Computed values

- BeTe (Fm-3m): GFN1-xTB (tight binding) volume 17.4 Å³ per atom
- BiSbV2O8 (P2, #3): SevenNet-0+D3(BJ) (machine-learned potential) volume 15.4 Å³ per atom
- MnPd2Pb (Fm-3m): optPBE-vdW volume 17.8 Å³ per atom
- Pd2ZnAl (P4/mmm): HSE06 volume 14.2 Å³ per atom
- HfNb2 (Cmcm): PBEsol volume 18.8 Å³ per atom
- NbFeIrNi (P2/m, #10): r²SCAN volume 13.4 Å³ per atom
- Ti2SiGeO8 (I-4m2): SevenNet-l3i5+D3(BJ) (machine-learned potential) volume 10.2 Å³ per atom
- SnGe2SiO8 (Immm, #71): PBEsol volume 9.7 Å³ per atom
- BaMgAu2 (R-3m, #166): SOGGA volume 25.7 Å³ per atom
- CuBiO4 (I-4, #82): PET-MAD-S 1.6 (machine-learned potential) volume 14.4 Å³ per atom
- SnGe3S2Se2 (R3m, #160), -1% isotropic strain within the (0001) plane: LDA volume 21.1 Å³ per atom
- Na2TlPBr6 (R-3, #148): r²SCAN volume 33.1 Å³ per atom
- bixbyite Al2O3 (Ia-3): r²SCAN volume 8.8 Å³ per atom [measured: Al2O3 (R-3c): volume 8.47 Å³/atom (diffraction)]
- AuAg3 (I4/mmm): PBEsol volume 16.7 Å³ per atom
- Y2PdZnO6 (R-3): PBEsol volume 11.5 Å³ per atom
- Cs2Na2SeIBr (I4mm, #107): MACE-MPA-0 (machine-learned potential) volume 45.6 Å³ per atom